r²SCAN run on Pd5Sn2 (P4/mmm) finished: atomic volume = 17.3 Å³/atom
DFT-LDA run on body-centered cubic Mo, -2.25% biaxial strain parallel to (111), zero out-of-plane strain finished: calculated electronic band gap = 0.00 eV; vs measured: unstrained Mo (Im-3m): band gap = 0 eV (a metal, no gap)
r²SCAN run on Zn7Ru (Fm-3m), -2% strain applied along the [001] axis finished: calculated electronic band gap = 0.00 eV
r²SCAN run on ordered Hf0.5Zr0.5STe, 2D sheet, uniaxially strained in-plane by +1%, normal to a shortest lattice vector finished: in-plane lateral strain = -0.184 %
HISS run on InCrFCl2 (P4/mmm), spins parallel (remark: doubtful) finished: calculated electronic band gap = 2.01 eV
HSE run on AgNiY (Pmma) finished: calculated electronic band gap = 0.00 eV
r²SCAN run on ordered Co3Si0.5Ge1.5 (Cm), -3.6% strain applied along the [001] axis (remark: doubtful: the average over energy may be far from the value at the Fermi level itself, and can even change the other way) finished: N(E) within ~0.2 eV of E_F = 0.382 states/eV per atom
GW (G₀W₀@HSE06) run on kyanite (Al2SiO5) (P-1), +3% uniaxial strain along [010], other dimensions held finished: calculated electronic band gap = 8.87 eV; vs measured: unstrained Al2SiO5 (kyanite, P-1): band gap = 9.4 eV (300 K, normal-incidence specular reflectance)
PET-OMat-S (machine-learned potential) run on LiCrS2 (C2/m) finished: bulk modulus = 60 GPa
PET-OMat-S (machine-learned potential) run on GaBiAg2Se4 (C2/m) finished: bulk modulus = 59 GPa
M06-HF run on CuAlSiTe4 (I-4), -3% biaxial strain in the (001) plane finished: calculated minimum direct energy gap = 6.754 eV
GFN1-xTB (tight binding) run on AlGa3NAs3 (P3m1) finished: C44 = 21.03 GPa, Poisson's ratio (Hill) = 0.319, empirical-model Hv = 4.121 GPa, longitudinal wave speed c_L in a polycrystal = 4.629 km/s, transverse elastic wave velocity in the polycrystal = 2.388 km/s, θ_D from elastic constants = 290.4 K
HSE run on CaZrPb2O6 (P4mm) finished: calculated electronic band gap = 2.10 eV
DFT-LDA run on orthorhombic KCNS, +3% [100] uniaxial strain, lateral dimensions fixed (remark: doubtful) finished: hole eff. mass (directional harmonic avg.) = 1.394 m_e
PBEsol+D3 run on Al3In3P4As2 (P3m1), +3% biaxial strain parallel to (0001), zero out-of-plane strain finished: electron effective mass m* = 0.07 m_e
r²SCAN run on BiSc3O (Pm-3m) (remark: doubtful: the cell is unstable against strain in DFT) finished: C11 = 83.09 GPa, C12 = 107.2 GPa, C44 = 14.51 GPa
r²SCAN run on CsBi4Te6 (C2/m), +2% biaxial strain in the (100) plane, other dimensions held finished: E_strain = 5.629 meV/atom, mean biaxial stress (tension positive) = 1.099 GPa
r²SCAN run on Ni5Fe3 (P4/mmm), P = 6 GPa finished: lattice constant a = 2.477 Å, c = 13.93 Å, density = 8.961 g/cm^3, ⟨d_NN⟩ = 2.460 Å, minimum first-shell coordination distance d_min of Fe = 2.473 Å, maximum distance from Fe to its first-shell neighbors = 2.481 Å
AM05 run on PtPbN (P42/mmc) finished: N(E) within ~0.2 eV of E_F = 0.347 states/eV per atom
DFT-LDA run on Nb4W2CoNi (R-3m), -1% biaxial strain in the (0001) plane finished: magnetic moment per atom = 0.07 μB/atom
PET-OMAD-S (machine-learned potential) run on Ti2ScN3 (P-3m1) finished: atomic volume = 9.8 Å³/atom
GGA-PBEsol run on FeNi8Ag2 (C2/m) finished: average distance from the Ag site to its 12 nearest neighbors = 2.614 Å
GGA-PBEsol run on NpSi2 (C2/c) finished: magnetic moment per atom = 0.00 μB/atom
HSE run on Cu2InGaS4 (I-42m), at 4.5 GPa finished: lattice constant a = 5.344 Å, c = 10.64 Å, density = 4.807 g/cm^3, ⟨d_NN⟩ = 2.287 Å, minimum first-shell coordination distance d_min of Cu = 2.275 Å, maximum distance from Cu to its first-shell neighbors = 2.275 Å